Computed values

When Ag2HgSiSTe3 (#8) is calculated with rev-vdW-DF2 (remark: without LO-TO splitting), the maximum zone-center phonon frequency (no LO-TO splitting) is 491 cm⁻¹.
We ran DFT (PBEsol) on NaAgS (#187) and found that its DOS within ~0.2 eV of E_F is 0.047 states/eV per atom, its modulus of rigidity (Hill average) is 9.50 GPa, its Young's modulus (Voigt–Reuss–Hill average) is 26.54 GPa, its C11 is 99.95 GPa, its C12 is 89.71 GPa and its C13 is 11.23 GPa.
When Te2O3F2 (#2) (+2% biaxial strain in the (001) plane, other dimensions held) is calculated with rVV10 (remark: without LO-TO splitting), the maximum zone-center phonon frequency (no LO-TO splitting) is 665 cm⁻¹.
When PbZnSe2 (Cm) is calculated with BEEF-vdW, the hole effective mass (harmonic mean over directions) is 0.447 m0.
We ran DFT (PBEsol) on GeSi2 (P-3m1) (at 1 GPa) and found that its cell volume per atom is 20.6 Å3/atom.
We ran r2SCAN meta-GGA on GaAl4N5 (Immm) and found that its calculated smallest direct gap is 4.157 eV.
We ran HISS on Ti2Rh (#139) and found that its calculated energy band gap is 0.00 eV. When Ti2Rh (phase not stated) is measured, the band gap is 0 eV (a metal, no gap).
When MgPtAs (#216) is calculated with PET-OMat-S (machine-learned potential), the compression modulus is 93 GPa.
When Pt2Rh3Au4 (#42) is calculated with SCAN (remark: doubtful: the run may have ended in a false, metastable or unconverged electronic or spin state), the total magnetic moment per atom is 0.00 μB per atom.
We ran HSE06 hybrid DFT on Na2YLiI5Br (#1) and found that its density is 3.753 g/cc, its mean nearest-neighbour distance is 2.943 Å, its unit cell dimension a is 7.564 Å, its b-axis lattice constant is 7.583 Å, its unit-cell edge length c is 8.616 Å and its average of the 3 shortest interatomic distances from the Li site is 2.926 Å.
We ran DFT-LDA on ordered CdS0.25Se0.75 (#160) (remark: without LO-TO splitting) and found that its maximum zone-center phonon frequency (no LO-TO splitting) is 281 cm⁻¹.
We ran r2SCAN meta-GGA on MnGa (#221) and found that its total magnetic moment per atom is 1.74 μB per atom.
We ran TM on MoRuNi2 (#139) and found that its ΔH_f is 0.01 eV atom⁻¹.
We ran HSE06 hybrid DFT on In2Ga5N6Sb (#160) and found that its cell volume per atom is 14.8 Å3/atom.
We ran DFT (PBEsol) on Sc2ZrIn (#123) (+2% biaxial strain in the (001) plane, other dimensions held) and found that its DOS within ~0.2 eV of E_F is 0.992 states/eV per atom, its mean Fermi speed is 2.864 10⁵ m/s, its E_strain is 8.251 meV atom⁻¹ and its average of the two in-plane principal stresses (tension taken as positive) is 3.034 GPa.
We ran r²SCAN+rVV10 on RhAl5 (P4/mmm) and found that its DOS within ~0.2 eV of E_F is 0.313 states/eV per atom, its Drude ħω_p (rms average over x, y and z) is 6.971 eV, its c-axis Drude plasma frequency is 6.401 eV, its ρ_0λ averaged over transport directions is 10.02 10⁻¹⁶ Ω m², its ρλ perpendicular to the c-axis is 9.435 10⁻¹⁶ Ω m² and its bulk resistivity × MFP, c direction is 11.43 10⁻¹⁶ Ω m².
When magnesium niobate (#12) is calculated with MACE-MPA-0 (machine-learned potential), the cell volume per atom is 13.0 Å3/atom. Experimentally, MgNb2O6 (Pbcn) has a volume of 11.31 Å³/atom (diffraction).
When CaGe2Ir2 (I4/mmm) is calculated with HSE06 hybrid DFT, the ΔH_f is -0.53 eV atom⁻¹.
We ran SevenNet-l3i5 (machine-learned potential) on Al3GaN2PAs (#8) and found that its cell volume per atom is 15.6 Å3/atom.
When L10 PdCu (#123) is calculated with DFT (PBEsol), the compression modulus is 185 GPa.
When Cs6OTe2 (#164) is calculated with optPBE-vdW, the modulus of rigidity (Hill average) is 7.55 GPa, the Young's modulus (Voigt–Reuss–Hill average) is 19.24 GPa, the C11 is 26.83 GPa, the C12 is 7.97 GPa, the C13 is 8.73 GPa and the C33 is 23.35 GPa.
We ran r2SCAN meta-GGA on Mo2SnPbO8 (#4) (remark: doubtful) and found that its m_e* is 5.28 m0.
We ran DFT (PBEsol) on ordered Hf0.25Ti0.75C (#221) and found that its ΔH_f is -0.89 eV atom⁻¹.
We ran optB88-vdW on BAl4Sb3As2 (#160) (remark: doubtful: it includes the strain energy of another functional's geometry) and found that its ΔH_f is -0.04 eV atom⁻¹.
When CuAgHgSnS4 (#82) is calculated with B3PW91, the calculated smallest direct gap is 1.048 eV.
When VRh3 (#194) is calculated with WC (remark: doubtful: it includes the strain energy of another functional's geometry), the ΔH_f is -0.40 eV atom⁻¹.
When CdHg3Te4 (Amm2) is calculated with Stillinger-Weber (force field) (remark: without LO-TO splitting), the maximum zone-center phonon frequency (no LO-TO splitting) is 192 cm⁻¹.
When TaNb2C2 (#71) is calculated with r²SCAN+SOC, the ΔH_f is -0.69 eV atom⁻¹.
We ran vdW-DF-C09 on half-Heusler ScPdSb (F-43m) (+1.5% biaxial strain in the (001) plane, other dimensions held) and found that its E_strain is 6.907 meV atom⁻¹ and its average of the two in-plane principal stresses (tension taken as positive) is 3.389 GPa.
We ran vdW-DF3-opt2 on ordered P2Se0.75S0.25 (#8) and found that its cell volume per atom is 20.7 Å3/atom.
We ran r2SCAN meta-GGA on CaAuZn2 (#160) and found that its ρ_ph(300 K) in the ab plane is 20.70 micro-ohm cm, its c-axis ρ_e-ph at room temperature is 68.61 micro-ohm cm, its EPC constant λ is 1.047 and its electron MFP at room temperature is 4.201 nm.
We ran PET-OMAD-S (machine-learned potential) on ordered In0.25Ga0.75As (#25) (+1% biaxial strain in the (010) plane) and found that its E_strain is 1.784 meV atom⁻¹ and its average of the two in-plane principal stresses (tension taken as positive) is 1.193 GPa.